DFT results

| Crystal | Symmetry | Case | Method | Remark | Result | observed |
|---|---|---|---|---|---|---|
| WSSe | P$\bar{6}$m2 | (0001) biaxial strain, ε = -2% | vdW-DF-cx | doubtful | harmonic mean of the directional hole effective masses 0.836 m0 | - |
| stannite Cu$_2$ZnSnSe$_4$ | - | - | DFT-LDA | - | volume per atom 22.1 Å³/atom | volume 22.93 Å³/atom (diffraction) |
| InGa3O6 | Cm | - | MACE-MPA-0+D3(BJ) (machine-learned potential) | - | volume per atom 11.9 Å³/atom | - |
| MgY$_2$Te$_4$ | P$\bar{6}$m2 | (0001) biaxial strain, ε = +1% | r2SCAN meta-GGA | - | volume per atom 41.0 Å³/atom | - |
| Na$_2$TlAlCl$_6$ | P4/mmm | - | DFT (PBE) | - | electronic density of states near the Fermi level (within about 0.2 eV) 0.070 states/eV per atom | - |
| NaI | Fm$\bar{3}$m | (111) biaxial strain, ε = +0.5% | DFT (PBEsol) | - | harmonic mean of the directional hole effective masses 0.742 m0; strain-induced change in total energy 0.125 meV/atom; average in-plane normal stress (+ tensile, − compressive) 0.131 GPa | - |
| CuAlC$_2$O$_6$ | R$\bar{3}$ | (0001) biaxial strain, ε = -0.75% | revPBE | - | computed smallest valence-to-conduction band gap at the same k-point 1.414 eV | - |
| RbYCrO$_4$ | P4/nmm | - | PBE+U | - | volume per atom 14.1 Å³/atom | - |
| monoclinic HfO2 | P21/c | +1.2% biaxial strain in the (001) plane | PET-MAD-S 1.6 (machine-learned potential) | - | strain-induced change in total energy 4.295 meV/atom; average in-plane normal stress (+ tensile, − compressive) 4.916 GPa | - |
| ordered Cs$_{0.5}$K$_{0.5}$I | P$\bar{3}$m1 | - | DFT (PBE) | - | volume per atom 53.2 Å³/atom | - |
| WTaNbC3 | P3m1 | - | MS2 | - | electronic density of states near the Fermi level (within about 0.2 eV) 0.379 states/eV per atom | - |
| MoReSe$_4$ | - | atomically thin sheet, uniaxial ΔL/L$_0$ = +0.8% along the in-plane direction orthogonal to a shortest lattice vector | SevenNet-0 (machine-learned potential) | - | strain-induced change in total energy 0.294 meV/atom; uniaxial membrane stress (negative in compression) 0.369 N/m | - |
| CuPt-type GaAs$_{0.5}$Sb$_{0.5}$ | - | - | DFT (PBE) | doubtful: it includes the strain energy of another functional's geometry | formation energy from the elements -0.22 eV atom⁻¹ | - |
| NiAs-type NiS | - | +3.6% (0001) biaxial strain, out-of-plane dimension fixed | r2SCAN meta-GGA | - | minimum optical phonon frequency ω$_{min}$ at the Γ point (imaginary modes negative) 52.41 cm-1 | - |
| SnCdSSe | - | atomically thin sheet, in the unit cell of SnGeSSe | DFT (PBE) | doubtful: so small a gap may close between the k-points | computed E$_g$ 0.07 eV | - |
| AlBNAs | P-6m2 | +1% uniaxial strain along [11-20] | PBE+D3(BJ) | - | computed E$_g$ 0.00 eV | - |
| Mg2PtSi | P63/mmc | - | DFT-LDA | - | electronic density of states near the Fermi level (within about 0.2 eV) 0.225 states/eV per atom | - |
| GaSb-I | - | - | r2SCAN meta-GGA | - | harmonic mean of the directional hole effective masses 0.055 m0; temperature of fusion (T$_{fus}$) 1082 K | hole mass 0.06 m_e (smallest effective mass), melting point 712 °C (cubic) |
| WReTe$_4$ | P$\bar{6}$m2 | - | rev-vdW-DF2 | - | mass per unit volume 9.510 g/cm3; ⟨d$_{NN}$⟩ 2.721 Å; lattice constant a 3.591 Å; cell parameter along the c axis 13.76 Å; average W-site bond length (6 nearest neighbors) 2.747 Å | - |
| ZnReS$_4$ | P2/m | - | DFT (PBEsol) | - | electronic density of states near the Fermi level (within about 0.2 eV) 0.460 states/eV per atom | - |
| In5AsSb4 | Imm2 | on the lattice of Ga5AsSb4 | DFT (PBEsol) | - | computed smallest valence-to-conduction band gap at the same k-point 0.218 eV | - |
| MgLaInO$_4$ | I4mm | - | DFT (PBEsol) | doubtful | harmonic mean of the directional hole effective masses 2.440 m0 | - |
| hexagonal LiO | - | +0.5% [11$\bar{2}$0] uniaxial strain | PET-MAD-S 1.6 (machine-learned potential) | - | strain-induced change in total energy 0.107 meV/atom; stress along the uniaxial loading direction (positive for tension) 0.868 GPa | - |
| TeMoO$_6$ | - | atomically thin sheet, in the unit cell of WMoO$_6$ | DFT (PBEsol) | doubtful | work function φ 8.06 eV | - |
| KBiZr2O6 | Pmm2 | at 10 GPa | HSE06@PBE | - | computed E$_g$ 5.03 eV | - |
| NiPt | Pm$\bar{3}$m | - | LAK | doubtful: it includes the strain energy of another functional's geometry | total energy with respect to the P2 structure 174.5 meV/atom | - |
| GeSc2Se4 | - | sheet, -0.75% biaxial strain in its plane | r2SCAN+rVV10 | - | ⟨d$_{NN}$⟩ 2.619 Å; geometric thickness (center to center of the outermost atoms) 10.65 Å; minimum first-shell coordination distance d$_{min}$ of Ge 2.577 Å; first-shell Ge bond distance (max.) 2.577 Å | - |
| ordered In$_{0.5}$Ga$_{0.5}$As | Cm | +0.8% [010] uniaxial strain | DFT (PBEsol) | - | volume per atom 25.4 Å³/atom | - |
| ordered Ge$_{0.25}$Si$_{0.75}$O$_2$ | P2/m | (010) biaxial strain, ε = +1% | CHGNet 0.3.0 (machine-learned potential) | - | strain-induced change in total energy 2.013 meV/atom; average in-plane normal stress (+ tensile, − compressive) 3.795 GPa | - |
| TiCo$_2$Ni | P4/mmm | (100) biaxial strain, ε = +0.8% | EAM (force field) | - | volume per atom 12.6 Å³/atom | - |
| Ag$_2$NiSn | Pmmn | external pressure of 5 GPa | DFT (PBEsol) | - | first-shell Ni bond distance (max.) 2.908 Å; relative change in volume ΔV/V$_0$ -3.629 % | - |
| InFeO$_3$ | R32 | +1.5% [0001] uniaxial strain | DFT (PBE) | - | magnetization M 0.00 Bohr magnetons per atom | - |